DFT results

DFT-HSE06 predicts that an isolated sheet of AlB$_2$N$_3$ (P6$_3$/mcm, no. 193) (layer count 5) has an E$_{vac}$ − E$_{VBM}$ of 6.03 eV.
DFT-HSE06 gives a neutral Sc-on-La antisite in LaScO$_3$ (P$\bar{6}$m2, no. 187) (cell size N$_{atoms}$ = 45) a calculated maximum bandgap in the neighbourhood of the Fermi energy of 2.917 eV and a calculated electronic gap between occupied and empty levels of 2.917 eV. Measurements on undoped LaScO3 (Pnma) find a band gap of 6.0 eV (onset of optical conductivity).
DFT-r2SCAN predicts that the (001) surface of AgSnMnTe3 (P21/m) (9.3 Å film) (remark: doubtful: it includes the strain energy of another functional's geometry) has a surface energy per unit area of 0.05 J m-2.
DFT-PBEsol predicts that a Ga dopant on a Zn site (next to 4 Ir and 6 Zn) in SrIr$_5$Zn$_7$ (C2, no. 5) (1 of 14 replaced) has an electronic DOS in a window of about ±0.4 eV centered on the Fermi energy of 0.567 states/eV per atom.
PET-OMat-S (machine-learned potential) predicts that Ca$_4$H$_6$BrCl (C2/m, no. 12) has an enthalpy of formation of -1.04 eV/atom.
HISS gives a (100)-oriented surface of Ir$_2$CuO$_6$ (P4$_2$/mnm, no. 136) (6.7 Å thick film) (remark: doubtful: it includes the strain energy of another functional's geometry) a surface energy per unit area of 1.63 J m-2.
vdW-DF2 predicts that Cu2SnTe3 (Cm) has an electronic DOS in a window of about ±0.4 eV centered on the Fermi energy of 0.245 states/eV per atom.
DFT (LDA) gives a neutral Au interstitial in Au3In (Pm-3m) (32-atom cell) an electronic DOS in a window of about ±0.4 eV centered on the Fermi energy of 0.305 states/eV per atom.
DFT-r2SCAN predicts that the (100) surface of Pd7InSb2 (I4/mmm) (6.0 Å film) has an average nearest-neighbor distance ⟨d$_{NN}$⟩ of 2.648 Å, a height difference between the highest and lowest nuclei in the film of 4.226 Å and a shortest interatomic distance of 2.582 Å.
PET-MAD-S 1.6 (machine-learned potential) predicts that a Zn dopant on a Ga site in Sc$_6$Ga$_2$N (Fm$\bar{3}$m, no. 225) (1 of 8 replaced) has a substitution energy of 0.92 eV.
r2SCAN-L predicts that MnIrCoGe (F$\bar{4}$3m, no. 216) (remark: doubtful: it includes the strain energy of another functional's geometry) has an enthalpy of formation of -0.27 eV/atom.
DFT-PBEsol gives a neutral Bi self-interstitial in AuBiAs (P2$_1$3, no. 198) (cell size N$_{atoms}$ = 24) an electronic DOS in a window of about ±0.4 eV centered on the Fermi energy of 0.385 states/eV per atom.